HSE06 gives Sr2InOsO6 in P21/c a calculated Eg of 2.51 eV.
HSE06 predicts that NaB3H8 (sodium octahydrotriborate) in Pmn21 has a calculated Eg of 6.94 eV.
r2SCAN+U predicts that La2MgNiO6 (lanthanum magnesium nickel oxide) in R-3 has a calculated Eg of 1.65 eV.
HSE06 gives Cs2WO4 (cesium tungstate) in Pnma a calculated Eg of 6.17 eV.
r²SCAN gives Ba3Nb4O12 (barium niobium oxide) in Im-3m a calculated Eg of 0.00 eV.
HSE06 gives GaGeO3 in P-31m a calculated Eg of 3.86 eV.
GW (G0W0@r2SCAN) predicts that Mg5Te4S in I-4m2 (start: r²SCAN) has a calculated Eg of 3.93 eV.
r²SCAN predicts that Ba3AgCd2In intermetallic in Cmcm has a calculated Eg of 0.00 eV.
HSE06 gives HfTiO4 (hafnium titanate) in P-1 a calculated Eg of 4.96 eV. In the lab, HfTiO4 (orthorhombic, Pbcn) shows an optical gap of 3.42 eV (film, annealed, indirect allowed transition, XPS Hf:Ti 0.38:0.62, optical absorption).
HSE06 gives Sr6CaZr(BO3)6 in R-3 a calculated Eg of 6.02 eV.
HSE06 gives BeClH in Cmc21 a calculated Eg of 6.81 eV.
HSE06 predicts that EuMnSbF in P4/nmm has a calculated Eg of 1.28 eV.
DD-r2SCANH with spin-orbit coupling predicts that CsLiZnO2 in I-4m2 has a calculated Eg of 5.60 eV.
HSE06 gives half-Heusler NbRuSb a calculated Eg of 1.02 eV.
HSE06 gives Zn2InPN4 in Pmn21 a calculated Eg of 2.86 eV.
HSE06 gives SiSnTe3 in P21/c a calculated Eg of 1.53 eV.
HSEsol predicts that Zn3Al2Te6 (zinc aluminum telluride) in C2 has a calculated Eg of 2.26 eV.
HSE06 gives Zn2Sn3O8 in P4332 a calculated Eg of 3.51 eV.
r²SCAN predicts that SrZn4O5 (strontium zinc oxide) in P3m1 has a calculated Eg of 0.55 eV.
HSE06 predicts that TiSn4O10 (titanium tin oxide) in P-1 has a calculated Eg of 3.78 eV.
HSE06 predicts that akimotoite (magnesium metasilicate) in R-3 has a calculated Eg of 8.14 eV. Measurements on MgSiO3 (enstatite, Pbca) find a band gap of 8.8 eV (300 K, normal-incidence specular reflectance).
HSE06 predicts that chalcopyrite ZnSnP2 in I-42d has a calculated Eg of 1.68 eV. In the lab, it shows a band gap of 1.66 eV (chalcopyrite, at Γ).
r²SCAN gives CGeZr3 in Cmcm a calculated Eg of 0.00 eV.
DD-r2SCANH with spin-orbit coupling predicts that Ba5Bi2O2 (barium bismuth oxide) in Ima2 has a calculated Eg of 1.29 eV.
DD-RSH-CAM with spin-orbit coupling predicts that scheelite-type sodium perrhenate has a calculated Eg of 7.05 eV.
DD-RSH-CAM with spin-orbit coupling gives MgZn3S4 (magnesium zinc sulfide) in P-43m a calculated Eg of 4.39 eV. In the lab, Zn0.75Mg0.25S (alloy, P63mc) shows a band gap of 3.95 eV (film, 300 K, optical transmission).
DD-r2SCANH with spin-orbit coupling predicts that MgCd3Se4 in P-43m has a calculated Eg of 2.41 eV.
HSE06 gives Sr3Nb5O15 in P4/mbm a calculated Eg of 0.00 eV.
r²SCAN gives BaCu2Ge (barium copper germanide) in Pmmn a calculated Eg of 0.00 eV.
HSE06 gives AsErOZn in P4/nmm (remark: 4f levels left out) a calculated Eg of 1.76 eV.
HSEsol gives Ag2HgO2 in P43212 a calculated Eg of 1.43 eV.
evGW0 predicts that rosiaite (lead metaantimonate) has a calculated Eg of 4.20 eV. Experiment gives it a band gap of 3.54 eV (powder, UV-vis diffuse reflectance).